At the r2SCAN level, the (010) surface of CaZnTeO5 (C2/c) (9.2 Å film) shows a surface energy per unit area of 1.77 J m-2.
At the rSCAN level, Al₂AgCuS₂Te₂ (P1) (remark: doubtful: it includes the strain energy of another functional's geometry) shows a heat of formation of -0.65 eV atom⁻¹.
According to PBEsol, the (112̄0) face of Hg₃CdSe₂Te₂ (R3m) (6.7 Å thick) has a surface energy per unit area of 0.22 J m-2.
At the r2SCAN level, SnZnAgZr (Pmmm) shows an electronic density of states near the Fermi level (within about 0.4 eV) of 0.338 states/eV per atom.
At the HSE06 level, Ga₆Zr₁₀N (P3̄1m) shows a computed band gap of 0.00 eV.
According to Stillinger-Weber (force field), HgCd₄SeTe₄ (Cm) has a shear modulus (VRH average) of 20.22 GPa, a Hill-averaged Young's modulus of 52.70 GPa, a VRH Poisson's ratio of 0.303, a longitudinal sound velocity vl (polycrystalline) of 3.366 km s⁻¹, a S-wave velocity of the polycrystalline material of 1.790 km s⁻¹ and a θD from elastic constants of 186.4 K.
At the r2SCAN level, InRh₂Mg (Cmcm) shows an average distance from Mg to its 12 nearest neighbors of 2.862 Å.
According to r2SCAN, a S substitutional on Te (S_Te) (site 1 of 2) in Y₈BTe₄Se₃ (R3̄m) (substituted fraction x = 1/8) has a substitution energy E_sub of -0.12 eV.
When PtSe2 (P-3m1) is measured, a = 3.724, c = 5.062 Å (trigonal, C6). According to r2SCAN+rVV10, 1T-PtSe2 (P-3m1) has a lattice constant a of 3.725 Å and a unit-cell parameter c of 5.318 Å.
At the r2SCAN level, InZrN₂ (P4/nmm) shows an average volume per atom of 12.4 Å^3/atom.
According to AM05, a neutral Zn vacancy in Zr3IrRhAuZn3 (P3) (27-atom cell) has an electronic density of states near the Fermi level (within about 0.4 eV) of 0.613 states/eV per atom.
According to r2SCAN+rVV10, a neutral Zn vacancy defect (Vac_Zn) (site 5 of 7) in Zn₇MgO₈ (Cm) (calculated in a cell of 32 atoms) (remark: doubtful: the moment doesn't fit the electron count, so bands are partly filled on this k-mesh) has a total spin moment ms of the cell of 1.75 μB and a highest spin moment of any atom of 0.416 μB.
At the r2SCAN level, neutral H in an interstitial position (Hᵢ) in Al₅P₂Sb₃ (Imm2) (30-atom simulation cell, with respect to the elemental phases) shows an E_form of 1.45 eV.
At the HSE06 level, a Ni substitutional on Fe (Ni_Fe) in Al₈Fe₄Sc (I4/mmm) (substituted fraction x = 1/8) shows an electronic density of states near the Fermi level (within about 0.4 eV) of 0.314 states/eV per atom, a spin polarization near the Fermi level of -21.26 %, a total spin moment ms of the cell of 15.01 μB and a highest spin moment of any atom of 2.520 μB.
At the LDA level, the (110) face of Al₄Ni₅Zr (P4/mmm) (8.2 Å thick) (remark: doubtful: it includes the strain energy of another functional's geometry) shows a surface energy per unit area of 2.05 J m-2.
According to PBEsol, the (010) face of CuLaCaTe₃ (P2₁/m) (8.6 Å thick) has an electron affinity χ of 3.41 eV.
According to PBEsol, Ba3TaNbCrO9 (P3m1) has a heat of formation of -2.90 eV atom⁻¹.
According to PBEsol, a Pb substitutional on In (Pb_In) in GaIn₂AsSb₂ (I4̄m2) (substituted fraction x = 1/10) (remark: doubtful) has a substitution energy E_sub of 0.79 eV.
In the lab, InSb (P63mc) shows a = 4.571, c = 7.522 Å (nanostructure, X-ray diffraction). At the r2SCAN level, wurtzite indium antimonide shows a lattice constant a of 4.623 Å and a unit-cell parameter c of 7.610 Å.
At the WC level, Pd₆VTa (P4/mmm) (remark: doubtful: the average over energy may be far from the value at the Fermi level itself, and can even change the other way) shows a spin polarization near the Fermi level of 81.28 %.
At the r2SCAN-L level, AgCuP₂Se₂ (Pmc2₁) (remark: doubtful: it includes the strain energy of another functional's geometry) shows an alloy formation enthalpy from the Pnma parent compounds CuPSe and AgPSe of 20.11 meV/atom.
At the BEEF-vdW level, a H substitutional on O (H_O) (4-fold site) in ferroelectric orthorhombic hafnia (6.25% H doping) shows a total spin moment ms of the cell of 0.999 μB and a highest spin moment of any atom of 0.191 μB.
According to LDA, a two-dimensional (2D) nanosheet of manganese bromide (P6₃mc) (number of layers: 3) has a highest spin moment of any atom of 4.276 μB, a magnetocrystalline anisotropy energy (MAE, easy axis positive) of 0.017 meV/atom, an E_MCA/A of the film (> 0 for easy axis) of 0.198 mJ/m² and an orbital moment m_orb of the most strongly magnetic element of 0.017 μB.
According to r2SCAN, the (110) face of Ni₂Pd₃Fe₃Mn₂ (P4mm) (7.6 Å thick) (remark: not the ground state) has an electronic density of states near the Fermi level (within about 0.2 eV) of 0.499 states/eV per atom, a spin polarization near the Fermi level of -49.53 % and a highest spin moment of any atom of 4.475 μB.